Simulation summary

Crystal, Space group, observed, Method, r2SCAN band gap without spin-orbit coupling [eV]
Tl3KRb2F6, No. 12, -, r2SCAN, 3.92
ZnCuYAs2, No. 156, -, r2SCAN, 0.20
InNaO2, No. 166, "band gap = 3.9 eV (rhombohedral delafossite, powder, diffuse reflectance spectroscopy)", r2SCAN, 2.69
ordered Cs0.6Li0.4Br0.6Cl0.4, No. 139, -, r2SCAN, 5.22
ThCu2Rb2Te4, No. 12, -, r2SCAN, 0.64
KLi2VS4, Ama2, -, r2SCAN, 1.68
Ag3ScAs2O8, No. 12, -, r2SCAN, 1.43
C10H18, No. 14, -, r2SCAN, 4.96
Hg5RbBr11, No. 12, -, r2SCAN, 2.51
Cs2NaInBi2, Ibam, -, r2SCAN, 0.70
C17H13BrN4O2S, No. 2, -, r2SCAN, 2.78
CdCaNa2Sb2, No. 26, -, r2SCAN, 0.84
Al2Rb4S5, No. 33, -, r2SCAN, 3.81
Hf2WO12P2, No. 60, -, r2SCAN, 4.33
ordered Mg0.5Cd0.5O, No. 166, -, r2SCAN, 2.06
Ca2SrP2, No. 164, -, r2SCAN, 1.97
VZrO4F, No. 12, -, r2SCAN, 3.06
ZrSe2, No. 187, "ZrSe2 (1T, P-3m1): band gap = 1.1 eV", r2SCAN, 0.27
RaLi2P2, No. 139, -, r2SCAN, 0.65
BiBa3RbO6, No. 167, -, r2SCAN, 2.14
PbFr2F6, No. 164, -, r2SCAN, 4.39
SnInCuS4, No. 74, "SnInCuS4 (alloy, Fd-3m): band gap = 1.52 eV (UV-vis-NIR spectroscopy)", r2SCAN, 0.70
C12H21N2NaS, No. 2, -, r2SCAN, 3.30
C28H34N4O4, No. 2, -, r2SCAN, 2.63
ScCeRbSe5, No. 63, -, r2SCAN, 0.48
MoGaScO6, No. 102, -, r2SCAN, 1.88
PbSe, No. 194, "PbSe (phase not stated): band gap = 0.27 eV (300 K, at L point)", r2SCAN, 0.18
CdN2H6Br2, No. 12, -, r2SCAN, 3.85
CuTlF2, No. 11, -, r2SCAN, 2.25
ZrHgSe2, No. 166, -, r2SCAN, 0.41
NbO2F, P212121, "NbO2F (alloy, Pm-3m): band gap = 3.2 eV", r2SCAN, 3.36
BaLaF5, P4/mmm, -, r2SCAN, 6.22